DFT results

When Li2NiO7Ta2 (space group Cmcm) is calculated with PBE+U, the largest spin moment on one atom is 1.800 μB.
When SiSn5 (space group P3m1) is calculated with PBE (remark: doubtful), the density of states within about 0.2 eV of the Fermi level is 0.073 states/eV per atom.
We ran LDA (VWN) on O4ScTa (space group P-4m2) and found that its calculated smallest direct gap is 2.803 eV.
We ran PBE+D3(BJ) on W2Mo2SSe7 (space group Cm) (+1.5% biaxial strain in the (100) plane, other dimensions held) and found that its calculated band gap is 0.77 eV.
When Ba2BiNbO6 (space group Pmm2) is calculated with HSE06@PBE, the calculated band gap is 2.69 eV. In the lab, Ba2BiNbO6 (double perovskite, R-3) shows a band gap of 2.8 eV (film, 300 K, UV-vis-NIR absorption).
We ran HSE06 on BiCs2F6Na (space group Fm-3m) (on the lattice of Cs2CuBiF6) and found that its calculated band gap is 6.45 eV.
When CFKO3Sr (space group P-6m2) is calculated with HSE06@PBE, the calculated band gap is 5.95 eV. In experiments on it, the optical gap is 6.36 eV (single crystal, UV transmission cut-off wavelength).
When WCrP2Cl2 (space group P-6m2) is calculated with LDA (remark: doubtful: it includes the strain energy of another functional's geometry), the energy of formation is -0.13 eV per atom.
We ran PBE on PbSe6Sn2Sr (space group P4/mmm) and found that its density of states within about 0.2 eV of the Fermi level is 0.421 states/eV per atom.
We ran r²SCAN on Ge2S5Sb2 (space group Cm) (-0.8% uniaxial strain along [001]) and found that its longest distance from Ge to its first shell of neighbours is 3.321 Å and its mean transverse strain is 0.142 %.
When ZrO2 (space group P42/nmc) (+1% uniaxial strain along [100]) is calculated with HSE06@PBE, the calculated smallest direct gap is 6.144 eV. Experimentally, ZrO2 (tetragonal, P42/nmc) has a smallest direct gap of 5.87 eV (film, nanostructure, 5 nm layers in Al2O3 nanolaminate, Al2O3 absorption subtracted, optical transmission and reflection).
We ran PBE on CNNb2 (space group Imma) and found that its longest distance from C to its first shell of neighbours is 2.227 Å.
When HgS2Se2Zn3 (space group P3m1) is calculated with PBEsol (remark: without LO-TO splitting), the top optical phonon is 329 cm⁻¹.
We ran MACE-MPA-0 (machine-learned potential) on CN3Ti4 (space group P-3m1) and found that its energy of formation is -1.45 eV per atom.
We ran r²SCAN on spinel Al2CdO4 (remark: doubtful) and found that its hole mass (harmonic mean over directions) is 0.786 m_e.
We ran PBEsol on Al2MgO6Zr (space group P4/mmm) (remark: doubtful) and found that its mean electron mass is 0.66 electron masses.
We ran r2SCAN+rVV10 on ordered WSe1.75Te0.25 (space group P3m1) and found that its calculated band gap is 0.77 eV.
When BaClH (space group P63/mmc) (on the lattice of SrHCl) is calculated with PBEsol, the mean distance to the nearest neighbour is 2.602 Å and the mean distance from the Ba site to its 3 nearest neighbours is 2.357 Å.
When Mo3Ti (space group Pm-3n) is calculated with PET-OMat-S (machine-learned potential), the volume is 16.0 Å³ per atom.
When CrV4TaO12 (space group Cmmm) is calculated with PET-OMat-S (machine-learned potential), the volume is 10.7 Å³ per atom.
When CrN4TiZr2 (space group P2/m) is calculated with PET-OMat-S (machine-learned potential), the elastic Debye temperature is 637.1 K.
We ran LDA on AsO4P (space group Pnma) (-3% biaxial strain in the (100) plane) and found that its mean electron mass is 1.21 electron masses.
When LaO3Sc (space group P3m1) (on the lattice of LaLuO3) is calculated with PBEsol, the lowest optical phonon at the zone centre (negative if imaginary) is 124.3 cm⁻¹, the mean electronic relative permittivity is 5.011, the long-wavelength refractive index (mean over directions) is 2.239 and the birefringence (extraordinary less ordinary index) is -0.047. Experimentally, LaO3Sc (Pnma) has a refractive index of 2.11 (film, ellipsometry at 400 nm).
When YSc3O6 (space group R3) (+1.5% biaxial strain in the (11-20) plane) is calculated with PBE, the volume is 12.7 Å³ per atom.